Simulation summary

| Crystal | Symmetry | System | Theory | Remark | Theoretical minimum vertical band gap [eV] | expt. |
|---|---|---|---|---|---|---|
| ZnSnAsP | Cc | - | HSE06@PBE | - | 1.022 | - |
| Ga5AsSb4 | Cm | (010) surface, 4.3 Å film | r2SCAN+rVV10 | - | 1.563 | bulk GaAs0.2Sb0.8 (alloy, F-43m): band gap = 0.68 eV (polycrystal, 300 K, optical) |
| PdSeS(100) | Pca2$_{1}$, no. 29 | 8.5 Å film | HSE03 | doubtful: the gap is so narrow that the bands may be crossed or inverted | 0.236 | bulk PdSeS (alloy, Pbca): band gap = 0.65 eV |
| CaZnF$_{4}$ | I4$_{1}$/a, no. 88 | - | r²SCAN | - | 6.016 | - |